Calculated properties

optB88-vdW run on Rh3BSn (I4/mcm), Ga substituting for Sn, 1 in 6 finished: N(E) within ~0.4 eV of E_F = 0.542 states/eV per atom
DFT (LDA) run on RhO₂ (Pa3̄) (remark: doubtful: it includes the strain energy of another functional's geometry) finished: formation energy = -1.19 eV per atom [lab value: RhO2 (P42/mnm): formation enthalpy = -244.9 kJ/mol, or -0.8462 eV/atom (powder, 298.15 K, solid-state EMF cell)]
hybrid DFT (HSE06) run on ZnAlNO (Pca2₁) finished: lattice constant a = 5.485 Å, cell parameter along the b axis = 6.323 Å, lattice parameter c = 5.097 Å
DFT (PBEsol) run on Zr₂Ru₃PdSi₃ (Amm2) finished: N(E) within ~0.4 eV of E_F = 0.587 states/eV per atom